Task: estimate the HSE06+BSE result for ScGa2AlN4 (No. 111) (ε_biax = -1.6% in the (100) plane).
Answer: n at 589 nm including e–h interaction 2.539

Task: estimate the r2SCAN+SOC result for BaNi2As2 (No. 164).
Answer: calculated Eg 0.00 eV
In the lab, BaNi2As2 (I4/mmm) shows a band gap of 0 eV (metallic, no gap).

Q: What does DFT-HSE06 give for Ta2Nb2CN (No. 156)?
A: The minimum optical phonon frequency ω_min at the Γ point (imaginary modes negative) is 75.87 cm⁻¹.

Q: What does DFT (LDA) give for Ga4PAsSb2 (No. 25) (remark: without LO-TO splitting)?
A: The ω_max(Γ) is 328 cm⁻¹.

Task: estimate the HISS result for Sc3RuAl3Sn2 (No. 189).
Answer: calculated Eg 0.00 eV

Task: estimate the RS-DDH result for CaGeBr4 (No. 12).
Answer: calculated lowest direct bandgap 4.271 eV

Task: estimate the MEAM (force field) result for V5Ni (No. 10) (under biaxial strain of +1.5% in the (001) plane, other dimensions fixed).
Answer: minimum optical phonon frequency ω_min at the Γ point (imaginary modes negative) 114.5 cm⁻¹

Task: estimate the DFT-HSE06 result for Ta3ZrC4 (No. 47).
Answer: minimum optical phonon frequency ω_min at the Γ point (imaginary modes negative) 89.35 cm⁻¹

Q: What does DFT-HSE06 give for PtMnSe4 (No. 10) (remark: not the ground state)?
A: The largest on-site spin moment is 3.821 μ_B.

Q: What does DFT-PBEsol give for Ti2NbRhAl4 (No. 47)?
A: The Debye temperature derived from elastic moduli is 459.6 K.

Task: estimate the B1WC result for Sn4S6SeTe (R3m).
Answer: calculated lowest direct bandgap 1.065 eV

Q: What does SevenNet-0+D3(BJ) (machine-learned potential) give for rhombohedral Sb (No. 166)?
A: The maximum zone-centre vibrational frequency of the computational cell is 135.5 cm⁻¹.

Q: What does PBEsol+SOC give for MnS2 (No. 166) (ε_biax = +3.6% in the (0001) plane) (remark: doubtful: the gap is so narrow that the bands may be crossed or inverted)?
A: The calculated Eg is 0.03 eV.
Measurements on unstrained MnS2 (Pa-3) find a band gap of 2.0 eV (approximate value quoted from Zhou et al.).

Task: estimate the DFT-r2SCAN result for RaSrMgMoO6 (F-43m) (remark: without LO-TO splitting).
Answer: ω_max(Γ) 786 cm⁻¹

Task: estimate the r2SCAN+SOC result for CaLaPdZn2 (No. 44).
Answer: E_form -0.50 eV per atom

Task: estimate the DFT-PBEsol result for Ge2Sn (No. 119).
Answer: minimum optical phonon frequency ω_min at the Γ point (imaginary modes negative) 49.00 cm⁻¹, orientation-averaged phonon thermal conductivity at 300 K 20.35 W/mK, κL perpendicular to c at 300 K 21.47 W/mK, lattice thermal conductivity κL along c at 300 K 18.12 W/mK and directionally averaged lattice thermal conductivity at 300 K without isotope scattering 22.00 W/mK

Q: What does DFT-r2SCAN give for In4LaCd (No. 123) (remark: without LO-TO splitting)?
A: The ω_max(Γ) is 128 cm⁻¹.

Task: estimate the MS2 result for Mg2HgZn3O6 (No. 156) (remark: doubtful: the gap is so narrow that the bands may be crossed or inverted).
Answer: calculated lowest direct bandgap 0.068 eV

Q: What does DFT-HSE06 give for CdZn3Se4 (No. 6)?
A: The calculated lowest direct bandgap is 2.067 eV.
Measurements on CdZn3Se4 (alloy, F-43m) find a band gap of 2.46 eV (film, 15 K, photoluminescence).

Task: estimate the DFT-PBEsol result for Na2Hf2O5 (No. 12) (uniaxial strain ∥ [100]: +1.5%, transverse dimensions constant).
Answer: static k value 9.3

Q: What does DFT-r2SCAN give for BeZn3S2Se2 (No. 35) (under biaxial strain of +1% in the (001) plane, other dimensions fixed)?
A: The nearest-neighbor distance averaged over all atoms is 2.270 angstrom, the min. Be–1NN distance is 2.172 angstrom and the maximum first-shell bond length around beryllium is 2.278 angstrom.

Task: estimate the PBEsol+D3(BJ) result for RbNaMg2Sb2 (No. 99) (remark: doubtful).
Answer: effective mass of electrons 0.41 m_e

Q: What does DFT-r2SCAN give for BeZn3SSe3 (No. 156)?
A: The static k value is 8.7.

Task: estimate the HSE06+BSE result for La3YO8 (Cm) (on the lattice of YLu3O8) (remark: doubtful).
Answer: binding energy of the lowest Q = 0 exciton 1.382 eV, optical gap (lowest bright exciton) 4.209 eV and n at 589 nm including e–h interaction 2.123

Task: estimate the vdW-DF3-opt2 result for HgZn4SeTe4 (No. 8) (remark: doubtful: the gap is so narrow that the bands may be inverted).
Answer: direction-averaged hole mass mh (harmonic mean) 0.387 m_e

Q: What does M06-SX give for YSc2AlN4 (R-3m) (+1.6% biaxial strain in the (10-10) plane, other dimensions held)?
A: The calculated lowest direct bandgap is 2.657 eV.

Task: estimate the DFT-PBEsol result for Cs4TeSe (No. 123).
Answer: incompressibility 12 GPa

Task: estimate the DFT-PBEsol result for TiCuAl (Imma).
Answer: minimum optical phonon frequency ω_min at the Γ point (imaginary modes negative) 108.9 cm⁻¹

Q: What does MS-PBEl give for Rb2SeO2F4 (No. 139)?
A: The calculated Eg is 3.36 eV.

Task: estimate the Stillinger-Weber (force field) result for HgZn5S3Se3 (No. 156).
Answer: minimum optical phonon frequency ω_min at the Γ point (imaginary modes negative) 34.42 cm⁻¹

Task: estimate the DFT-HSE06 result for W3V (No. 123).
Answer: calculated Eg 0.00 eV

Task: estimate the MACE-MPA-0 (machine-learned potential) result for Cu2CdSnSe2S2 (No. 42).
Answer: transverse acoustic velocity vT in polycrystalline form 1.919 km s⁻¹ and Debye temperature derived from elastic moduli 224.2 K